Lu1 Pd4 in I4/m was studied in HSE06, where its bulk modulus B equals 140 GPa.
Within SevenNet-0 (machine-learned potential), Ba1 Ca1 Nb1 O6 Sc1 in R3 is found to have an enthalpy of formation of -3.09 eV atom⁻¹.
Au1 Hg1 Y4 in P4/mmm was studied in WC (remark: doubtful: it includes the strain energy of another functional's geometry), where its enthalpy of formation equals -0.47 eV atom⁻¹.
Within OFR2, Pd6 Si1 in P4/mmm (at 4 gigapascals) is found to have a density of states within about 0.2 eV of the Fermi energy of 0.569 states/eV per atom.
Al1 Ge1 H1 Sr1 in P3m1 (-1% (101̄0) biaxial strain) was studied in PBEsol, where its volume per atom equals 18.5 Å^3/atom.
Mn3 Sn1 in Pm3̄n was studied in HSE12 (remark: not the ground state), where its density of states within about 0.2 eV of the Fermi energy equals 0.329 states/eV per atom, its spin polarisation of the electronic states near the Fermi level equals 18.18 % and its largest local spin magnetic moment μ_spin equals 4.183 Bohr magnetons. In the lab, Mn3 Sn1 (P63/mmc) shows an ordered moment of 2.54 μB (single crystal, for Mn, single-crystal neutron diffraction at 300 K).
Within MGGAC, C₁₀H₁₀O₄S₂ in P1̄ is found to have a hole effective mass (harmonic mean over directions) of 1.767 m_0.
Within r2SCAN+rVV10, C34H20F4O2 in P-1 (at 6 GPa) (remark: doubtful) is found to have a hole effective mass (harmonic mean over directions) of 1.374 m_0.
Within PET-OMat-S (machine-learned potential), C2 U1 V1 in Pnma (ε_[001] = +2.25%, uniaxial) is found to have a volume per atom of 12.0 Å^3/atom.
Pb1 S3 Se2 Zn4 in C2/m was studied in r2SCAN, where its average of the 6 shortest interatomic distances from the Zn site equals 2.653 angstrom.
C4Cl3CoO4Ge in R3 (at 2 GPa) was studied in SevenNet-l3i5+D3(BJ) (machine-learned potential), where its volume per atom equals 16.4 Å^3/atom.
O4 Sc1 W1 in Cmmm was studied in r2SCAN, where its calculated band gap equals 0.00 eV.
Ni1 Pt1 Zr2 in Pmc2₁ was studied in r2SCAN, where its enthalpy of formation equals -0.82 eV atom⁻¹.
SrCuMnGe2 in I-4m2 was studied in r2SCAN, where its enthalpy of formation equals -0.46 eV atom⁻¹.
As2 Be1 in C2/c (at 8 gigapascals) was studied in PBEsol (remark: doubtful: the gap is so narrow that the bands may be inverted), where its electron effective mass m* equals 0.36 m_0.
Within GW (G₀W₀@r2SCAN), Br2 H2 Hf2 S1 Te1 in Pm is found to have an optical absorption threshold at 10 per micron of 3.010 eV, a power reflection coefficient at 589 nm of 22.89 %, an optical constant n at 589 nm of 2.834, an extinction coefficient at 589 nm of 0.000, an optical constant n at 193 nm of 2.418 and an extinction coefficient at 193 nm of 1.870.
Hf1 Nb1 S8 Sn2 in C2/m was studied in PBEsol, where its density of states within about 0.4 eV of the Fermi energy equals 0.291 states/eV per atom.
Within PBEsol, ZrV2C2 in Immm (on the lattice of ZrNb2C2) is found to have a calculated band gap of 0.00 eV.
Ca4 N2 Se1 in Cmcm (at 15 gigapascals) was studied in r2SCAN, where its volume per atom equals 16.9 Å^3/atom.
Nb1 Ni1 Ru2 in P4/mmm was studied in SevenNet-0 (machine-learned potential), where its enthalpy of formation equals -0.10 eV atom⁻¹.
Cl6 Mg1 Mn1 in P312 was studied in HSE06, where its calculated band gap equals 1.63 eV.
PtBiSe in Pmn21 was studied in rSCAN, where its calculated band gap equals 0.00 eV. Measurements on PtBiSe (pyrite type) find a band gap of 0 eV (a metal, no gap).
Ag1 Cu3 Pd2 in Fddd was studied in EAM (force field), where its bulk modulus B equals 143 GPa.
Pd3 Sb4 Sr2 Zr1 in P4̄m2 was studied in r2SCAN, where its density of states within about 0.2 eV of the Fermi energy equals 0.398 states/eV per atom.
Mg2SnSiN4 in I-42m was studied in EV93, where its ⟨ε∞⟩ equals 5.027 and its n∞ (orientational average) equals 2.242.
ordered Hf₀.₅Ti₀.₅Zr₂Si₂ in P4/m (-2% (001) biaxial strain) was studied in r2SCAN, where its out-of-plane strain normal to (001) equals 1.710 %.
Hf3 Nb1 O8 in P4̄m2 (-0.75% (001) biaxial strain) was studied in PET-OMat-S (machine-learned potential), where its E(ε) − E(0) equals 2.133 meV atom⁻¹ and its avg. in-plane stress (+ = tension) equals -4.156 GPa.
Be1 Cd4 S5 in R3m was studied in HSE06, where its calculated band gap equals 2.36 eV.
Within PET-OMat-S (machine-learned potential), Ca2 Rh1 in I4/mmm (remark: without LO-TO splitting) is found to have a top zone-centre optical mode of 206 cm^-1.
C₁₈H₁₀F₃NO₆S₄ in P1̄ was studied in optPBE-vdW (remark: doubtful), where its electron effective mass m* equals 7.66 m_0.
Within vdW-DF, Ga2 Se6 Sr3 in I4/mmm is found to have an enthalpy of formation of -1.36 eV atom⁻¹.
Mg2Hf7O16 in R-3 was studied in PBEsol, where its hole effective mass (harmonic mean over directions) equals 4.378 m_0.